Simulation summary

With RPA@r2SCAN, we obtain for RbSbSeTe (space group R3m, No. 160) a ΔH$_{f}$ of -0.66 eV/atom.
With r2SCAN meta-GGA, we obtain for yttrium cobalt phosphide (Y$_{2}$Co$_{5}$P$_{2}$) (space group P4/mmm, No. 123) (+3% biaxial strain in the (001) plane) a net magnetization of 0.37 Bohr magnetons per atom.
With HSE06 hybrid DFT, we obtain for barium strontium copper arsenide (Ba$_{2}$SrCu$_{3}$As$_{3}$) (space group R32, No. 155) (+1% uniaxial strain along [11-20], other dimensions held) (remark: doubtful) a calculated E$_{g}$ of 0.37 eV.
Calculations on PdNiInSn (space group P4mm) with DFT-LDA yield a DOS within ~0.2 eV of E$_{F}$ of 0.381 states/eV per atom and a mean Fermi velocity ⟨v$_{F}$⟩ of 6.674 10⁵ m/s.
Calculations on Ni2Cu5 (space group C2/c) (on the lattice of Pd2Cu5) with DFT (PBEsol) yield a DOS within ~0.4 eV of E$_{F}$ of 0.903 states/eV per atom.
Calculations on indium sulfide (In$_{3}$S$_{4}$) (space group Fd$\bar{3}$m, No. 227) (+0.5% uniaxial strain along [001]) with BLYP yield a calculated E$_{g}$ of 0.00 eV.
Calculations on calcium lanthanum selenide (Ca$_{3}$LaSe$_{4}$) (space group Cmmm, No. 65) with MACE-MPA-0 (machine-learned potential) yield a bulk elastic modulus of 50 GPa.
Calculations on zinc aluminate spinel with vdW-DF2 yield a calculated E$_{g}$ of 4.40 eV.
With PET-MAD-S 1.6 (machine-learned potential), we obtain for In2PAs (space group P3m1) a V/N of 22.2 Å^3/atom.
With PET-OMAD-S (machine-learned potential), we obtain for intermetallic Ba$_{2}$CaAu (space group Pmmn, No. 59) a ΔH$_{f}$ of -0.32 eV/atom.
With WC, we obtain for intermetallic CrHg$_{3}$ (space group I4/mmm, No. 139) (remark: not the ground state; doubtful: it includes the strain energy of another functional's geometry) a ΔH$_{f}$ of 0.09 eV/atom.
With DFT (PBEsol), we obtain for KRb2Ag3O6 (space group C2/m) (ordering with C2/m symmetry, 33% of pairs unlike) a calculated E$_{g}$ of 0.69 eV.
With r2SCAN+D3(BJ), we obtain for Lu2S3 (space group R-3m) (+2% biaxial strain in the (0001) plane) a V/N of 25.8 Å^3/atom.
With r2SCAN meta-GGA, we obtain for barium tungsten copper oxide (Ba$_{2}$WCuO$_{6}$) (space group I4/mmm, No. 139) (+2% biaxial strain in the (001) plane) a lattice parameter along the a axis of 5.667 Å, a lattice constant c of 8.524 Å, a ρ of 7.498 g/cm3, a mean nearest-neighbor separation of 2.129 Å, a shortest center-to-vertex distance in the Cu coordination polyhedron of 2.054 Å and a longest Cu–X distance (X = first-shell neighbor) of 2.054 Å.
With DFT (PBEsol), we obtain for BaSrCa$_{2}$Zn$_{4}$Si$_{4}$ (space group C2/m, No. 12) a ΔH$_{f}$ of -0.45 eV/atom.
Calculations on C6H10Cl4N4Pt (space group P-1) (at 1.5 GPa) with optB88-vdW (remark: doubtful) yield an orientationally averaged effective hole mass (harmonic average) of 4.223 m0.
With optB86b-vdW, we obtain for intermetallic FePd$_{2}$PtNi$_{4}$ (space group Pmmm, No. 47) (remark: doubtful: it includes the strain energy of another functional's geometry) a ΔH$_{f}$ of -0.04 eV/atom.
With MACE-MPA-0 (machine-learned potential), we obtain for barium hafnium sulfide (Ba$_{5}$Hf$_{4}$S$_{13}$) (space group I4/mmm, No. 139) a ΔH$_{f}$ of -1.86 eV/atom.
Calculations on intermetallic URhAl (space group P$\bar{6}$2m, No. 189) with optB88-vdW yield a net magnetization of 0.61 Bohr magnetons per atom. As measured, it has a net moment of 0.35 μB/atom (at 2 K, by magnetometry, on a single crystal).
Calculations on PtMo$_{2}$Se$_{4}$Te$_{2}$ (space group P3m1, No. 156) with TM (remark: doubtful: it includes the strain energy of another functional's geometry) yield a ΔH$_{f}$ of -0.30 eV/atom.
With PBEsol+DMFT, we obtain for intermetallic Rh$_{2}$VAl (space group Fm$\bar{3}$m, No. 225) a max. long-lived d moment (PM state) of 1.118 μB, a largest instantaneous d-shell magnetic moment of 2.079 μB and a quasiparticle mass enhancement of 1.736.
Calculations on intermetallic MnAuNiAl (space group Pmmm, No. 47) with DFT-LDA (remark: not the ground state) yield a net magnetization of 0.80 Bohr magnetons per atom.
Calculations on copper indium germanide (Cu$_{3}$In$_{2}$Ge) (space group Amm2, No. 38) with r2SCAN meta-GGA yield a V/N of 16.6 Å^3/atom.
With SevenNet-0 (machine-learned potential), we obtain for intermetallic Cu$_{3}$In$_{2}$Bi (space group Amm2, No. 38) (remark: without LO-TO splitting) a highest-frequency Γ mode without LO–TO splitting of 182 cm-1.